Computed values

| crystal | space group | case | functional | calculated smallest valence-to-conduction band separation at the same k-point [eV] | experiment |
|---|---|---|---|---|---|
| defect chalcopyrite mercury indium selenide | - | on the r2SCAN+rVV10 structure | an optimally tuned hybrid with spin-orbit coupling | 1.53 | band gap 1.45 eV |
| Ag2CrO4 | Pnma | on the r2SCAN structure | G₀W₀@r2SCAN | 2.46 | - |
| spinel MnCr2S4 | Fd-3m | - | r2SCAN0 | 3.56 | - |
| EuCdGeSe4 | Ama2 | on the r2SCAN+rVV10 structure | r2SCANh | 0.92 | band gap 2.25 eV (orthorhombic) |
| Ca10Ge16B6O51 | Pba2 | - | HSE06+D3 | 5.18 | - |
| Cu2ZnSnS4 | I-4 | - | LAK | 0.58 | - |
| chalcopyrite lithium indium telluride | I-42d | - | r2SCAN+rVV10, corrected for spin-orbit coupling | 1.68 | band gap 1.46 eV (chalcopyrite) |
| cubic thoria | - | - | vdW-DF-cx | 4.51 | band gap 5.4 eV (fluorite (cubic), single crystal, spectroscopic ellipsometry) |